{"formula": "orthorhombic O3VY", "xc": "HSE06 hybrid DFT", "lattice constant a [Å]": 5.656, "lattice constant b [Å]": 7.522, "lattice constant c [Å]": 5.260, "density [g/cm³]": 5.575, "mean distance to the nearest neighbour [Å]": 2.027, "shortest distance between two atoms [Å]": 1.972, "experiment": "a = 5.605, b = 7.573, c = 5.277 Å (295 K, synchrotron powder diffraction, on the paper's own axes)"}
{"formula": "LiNbO3-type MgO3Ti", "case": "Ti-site Pt, sublattice concentration 1/8", "xc": "r2SCAN meta-GGA", "lattice constant a [Å]": 5.079, "lattice constant c [Å]": 13.73, "mean distance from the doped site to its 3 nearest neighbours [Å]": 2.015, "change in volume per atom [%]": 0.362}
{"formula": "C4Si2TiW", "sg": "P3m1", "case": "Si-site Sn (site 2 of 2), 12.5% Sn-doped", "xc": "r2SCAN meta-GGA", "lattice constant a [Å]": 3.193, "lattice constant c [Å]": 10.87, "mean distance from the doped site to its 4 nearest neighbours [Å]": 2.125, "change in volume per atom [%]": 2.724}
{"formula": "MgCd2Zn4S7", "sg": "Cm", "xc": "r2SCAN meta-GGA", "lattice constant a [Å]": 28.17, "lattice constant b [Å]": 3.916, "lattice constant c [Å]": 5.571}
{"formula": "AlAsIn4Sb4", "sg": "Imm2", "xc": "HSE06 hybrid DFT", "lattice constant a [Å]": 4.515, "lattice constant b [Å]": 4.515, "lattice constant c [Å]": 31.88, "density [g/cm³]": 5.356, "mean distance to the nearest neighbour [Å]": 2.740, "shortest distance between two atoms [Å]": 2.690}
{"formula": "BiIn2Se", "sg": "Fddd", "xc": "r2SCAN meta-GGA", "lattice constant a [Å]": 8.604, "lattice constant b [Å]": 8.629, "lattice constant c [Å]": 12.03, "density [g/cm³]": 7.701, "mean distance to the nearest neighbour [Å]": 2.906, "mean distance from Se to its 6 nearest neighbours [Å]": 2.986}
{"formula": "CaGe4Rh4Y", "sg": "Cmmm", "case": "Rh-site Ir, sublattice concentration 1/12", "xc": "r2SCAN meta-GGA", "lattice constant a [Å]": 5.840, "lattice constant b [Å]": 5.841, "lattice constant c [Å]": 10.33, "mean distance from the doped site to its 4 nearest neighbours [Å]": 2.447, "change in volume per atom [%]": 0.053}
{"formula": "CuMn2Ge2", "sg": "P2/c", "xc": "DFT (PBEsol)", "lattice constant a [Å]": 3.975, "lattice constant b [Å]": 6.685, "lattice constant c [Å]": 4.962}
{"formula": "S2Si", "sg": "C2", "xc": "r2SCAN meta-GGA", "lattice constant a [Å]": 18.68, "lattice constant b [Å]": 5.191, "lattice constant c [Å]": 5.592}
{"formula": "Cu3GaGe4Y2", "sg": "C222", "case": "Cu-site Li (4-fold site), sublattice concentration 1/9", "xc": "r2SCAN meta-GGA", "lattice constant a [Å]": 5.780, "lattice constant b [Å]": 5.801, "lattice constant c [Å]": 10.39, "mean distance from the doped site to its 4 nearest neighbours [Å]": 2.553, "change in volume per atom [%]": 0.641}
{"formula": "Hg4Zn3Se2Te5", "sg": "Cm", "case": "In substituting for Hg (site 3 of 4), 1 in 12", "xc": "r2SCAN meta-GGA", "lattice constant a [Å]": 7.634, "lattice constant b [Å]": 4.445, "lattice constant c [Å]": 25.62, "mean distance from the doped site to its 4 nearest neighbours [Å]": 2.763, "change in volume per atom [%]": 0.612}
{"formula": "InAl7P2As6", "sg": "Pm", "case": "Ga substituting for Al (site 6 of 7), 1 in 14", "xc": "r2SCAN meta-GGA", "lattice constant a [Å]": 6.957, "lattice constant b [Å]": 4.018, "lattice constant c [Å]": 13.30, "mean distance from the doped site to its 4 nearest neighbours [Å]": 2.464, "change in volume per atom [%]": -0.025}
{"formula": "Cd2HgS5Zn2", "sg": "Cm", "xc": "r2SCAN meta-GGA", "lattice constant a [Å]": 13.28, "lattice constant b [Å]": 3.995, "lattice constant c [Å]": 9.889}
{"formula": "CdMgTe4Zn2", "sg": "R3m", "case": "Te-site Bi (next to 1 Cd and 3 Zn), sublattice concentration 1/16", "xc": "r2SCAN meta-GGA", "lattice constant a [Å]": 4.448, "lattice constant c [Å]": 44.32, "mean distance from the doped site to its 4 nearest neighbours [Å]": 2.757, "change in volume per atom [%]": 0.434}
{"formula": "BaCu2O2", "sg": "I4_1/amd", "case": "Cu-site Co, sublattice concentration 1/12", "xc": "r2SCAN meta-GGA", "lattice constant a [Å]": 5.738, "lattice constant c [Å]": 10.03, "mean distance from the doped site to its 2 nearest neighbours [Å]": 1.810, "change in volume per atom [%]": 0.227}
{"formula": "211 MAX phase AlCNb2", "case": "Al-site Au, sublattice concentration 1/8", "xc": "r2SCAN meta-GGA", "lattice constant a [Å]": 3.112, "lattice constant c [Å]": 13.99, "mean distance from the doped site to its 12 nearest neighbours [Å]": 3.010, "change in volume per atom [%]": 0.753}
{"formula": "AlBeLa3S7", "sg": "P6_3", "xc": "r2SCAN meta-GGA", "lattice constant a [Å]": 10.20, "lattice constant c [Å]": 5.987}
{"formula": "Ba3NiO4", "sg": "R-3c", "case": "Ni-site Ta, sublattice concentration 1/4", "xc": "r2SCAN meta-GGA", "lattice constant a [Å]": 7.892, "lattice constant c [Å]": 16.82, "mean distance from the doped site to its 3 nearest neighbours [Å]": 1.841, "change in volume per atom [%]": 2.547}
{"formula": "Ba3LiO9Ta2", "sg": "P-3m1", "xc": "r2SCAN meta-GGA", "lattice constant a [Å]": 5.806, "lattice constant c [Å]": 7.198}
{"formula": "CrRe4Si3", "sg": "I4/mcm", "xc": "r2SCAN meta-GGA", "lattice constant a [Å]": 9.407, "lattice constant c [Å]": 4.737, "density [g/cm³]": 13.96, "mean distance to the nearest neighbour [Å]": 2.448, "mean distance from Cr to its 6 nearest neighbours [Å]": 2.458}
{"formula": "Mg2TiSn", "sg": "P4/mmm", "case": "Cd substituting for Mg, 1 in 16", "xc": "r2SCAN meta-GGA", "lattice constant a [Å]": 4.225, "lattice constant c [Å]": 4.424, "mean distance from the doped site to its 12 nearest neighbours [Å]": 3.036, "change in volume per atom [%]": 0.007}
{"formula": "WAl4", "sg": "Cm", "case": "In substituting for W (11-fold site), 1 in 9", "xc": "r2SCAN meta-GGA", "lattice constant a [Å]": 5.282, "lattice constant b [Å]": 17.76, "lattice constant c [Å]": 5.233, "mean distance from the doped site to its 11 nearest neighbours [Å]": 2.905, "change in volume per atom [%]": 1.668}
{"formula": "CuIr2Mg3", "sg": "C2/m", "case": "Ir-site Ag, sublattice concentration 1/8", "xc": "r2SCAN meta-GGA", "lattice constant a [Å]": 4.347, "lattice constant b [Å]": 13.08, "lattice constant c [Å]": 3.167, "mean distance from the doped site to its 14 nearest neighbours [Å]": 2.904, "change in volume per atom [%]": 1.711}
{"formula": "Ge2SSn2Te3", "sg": "P-1", "xc": "HSE06 hybrid DFT", "lattice constant a [Å]": 4.236, "lattice constant b [Å]": 7.408, "lattice constant c [Å]": 7.442, "density [g/cm³]": 5.999, "mean distance to the nearest neighbour [Å]": 2.863, "mean distance from S to its 6 nearest neighbours [Å]": 2.932}